Calculated properties

Ti3Al [P63/mmc], +2.4% biaxial strain in the (10-10) plane by EAM (force field) → volume 17.7 Å³ per atom; vs lab value: unstrained Ti3Al (P63/mmc): volume = 16.72 Å³/atom (300 K, diffraction)
tetragonal ordered Zn₀.₂Hg₀.₈Se₀.₄Te₀.₆ [I4̄m2, tetragonal] by PBEsol → volume 31.0 Å³ per atom
tetragonal Fe₇Ga [I4/mmm, tetragonal] by PBEsol → volume 11.3 Å³ per atom
Si4CSn3 [Cm], at 1 GPa by PBEsol → volume 21.1 Å³ per atom
tetragonal TaCoSi [P4̄2m, tetragonal] by PET-OMat-S (machine-learned potential) → volume 15.2 Å³ per atom
Zn6Hg2S6TeSe [Imm2], +0.8% biaxial strain in the (001) plane by PET-OMat-S (machine-learned potential) → volume 23.5 Å³ per atom
orthorhombic HfSe₂ [Pnma, orthorhombic] by LDA → volume 19.7 Å³ per atom
Ga4N2AsSb [Pmm2] by TM (remark: doubtful: the cell isn't fully relaxed) → volume 17.8 Å³ per atom
tetragonal LiAlSe₂ [I4̄2d, tetragonal] by HSE06 → volume 23.1 Å³ per atom
tetragonal LaIr₂Sn₂ [I4/mmm, tetragonal] by r2SCAN → volume 22.1 Å³ per atom
pyrochlore La₂Sn₂O₇, -1.5% uniaxial strain parallel to [110] by PET-OMAD-S (machine-learned potential) → volume 14.0 Å³ per atom
TaP [P63mc] by PET-OMat-S (machine-learned potential) (remark: doubtful: it relaxed to a cell whose proportions differ from the given one's by over 8%) → volume 19.1 Å³ per atom